Simulation summary

Formula  Space group  Case  Theory  Remark  Result  experiment
CdSnPAs  R3m  -  HSE06  -  theoretical VBM–CBM gap 0.00 eV  -
Ta2Si  No. 140  biaxially strained by -1.5% in the (001) plane  r2SCAN  -  mean atomic volume 15.8 Å^3/atom  -
YSi2  P6/mmm  +2.4% shear strain between [0001] and [1-100]  vdW-DF-cx  -  softest optical mode frequency at q = 0 (negative if unstable) 126.0 cm⁻¹  -
CaAl2Si2-type BaCd2As2  P-3m1  at 0.5 GPa  PET-OMat-S (machine-learned potential)  -  direction-averaged lattice contribution to the thermal conductivity at 300 K 2.472 W/mK; κph(300 K) perpendicular to the c axis 2.672 W/mK; κph ∥ c at 300 K 2.073 W/mK; isotropic average of the lattice thermal conductivity tensor at 300 K in the absence of isotopic disorder 2.489 W/mK  BaCd2As2 (P-3m1) at ambient pressure: thermal conductivity 2.8 W/(m K) (polycrystal, 300 K, less the electrons' part), thermal conductivity 2.83 W/(m K) (polycrystal, 295 K, laser flash)
Zr2Pt2GaSb  No. 122  +1.6% [110] uniaxial strain  DD-PBE0  -  theoretical Eg^dir 1.235 eV  -
RbMgAsBr5Cl  No. 1  -  HSE06  -  enthalpy of formation -1.26 eV atom⁻¹  -
KNa2Hg3SbP  No. 160  -  r2SCAN+D4  doubtful: it includes the strain energy of another functional's geometry  enthalpy of formation -0.07 eV atom⁻¹  -
Lu2SbTe  R3m  -  PBEsol  -  single-crystal elastic constant C13 51.31 GPa; single-crystal elastic constant C33 118.1 GPa; single-crystal elastic constant C44 53.77 GPa; orientationally averaged unscreened plasma frequency 3.092 eV; in-plane Drude plasma frequency 3.507 eV; c-axis Drude plasma frequency 2.019 eV  -
Be2CuInTe4  No. 121  -  r2SCAN  -  static dielectric constant κ 10.6  -
ordered Mg0.2Cd0.8Se  No. 82  -  HSE06  -  a 9.652 Å; lattice parameter c 6.105 Å; ρ 5.074 g/cm3; average nearest-neighbour interatomic distance 2.619 Å  -
RbCd2BO3Cl2  No. 155  -  GAM  -  electron effective mass 0.50 m0  -
RbKNa2S2  No. 99  -  PBEsol  -  mean atomic volume 26.3 Å^3/atom  -
CsK2AgO2  No. 139  -  PET-OMat-S (machine-learned potential)  -  single-crystal elastic constant C44 3.07 GPa; Hill-averaged Poisson ratio 0.370; speed of sound (longitudinal, polycrystalline) 3.103 km s⁻¹; polycrystalline transverse sound velocity 1.411 km s⁻¹; θD from elastic constants 162.0 K  -
CsZnSbBr6  P312  -  PET-OMat-S (machine-learned potential)  -  mean atomic volume 40.6 Å^3/atom  -
Cs3KMoWO8  No. 156  -  HSE06  -  ρ 4.425 g/cm3; average nearest-neighbour interatomic distance 2.101 Å; a 6.589 Å; lattice parameter c 8.439 Å; average K-site bond length (6 nearest neighbors) 2.761 Å  -
MoMn3Ge2C2  No. 156  -  PBEsol  -  electronic density of states near the Fermi level (within about 0.2 eV) 0.602 states/eV per atom; spin polarisation of the electronic states near the Fermi level -33.56 %; G_VRH 90.91 GPa; VRH-averaged elastic modulus E 237.6 GPa; single-crystal elastic constant C11 304.1 GPa; single-crystal elastic constant C12 133.0 GPa  -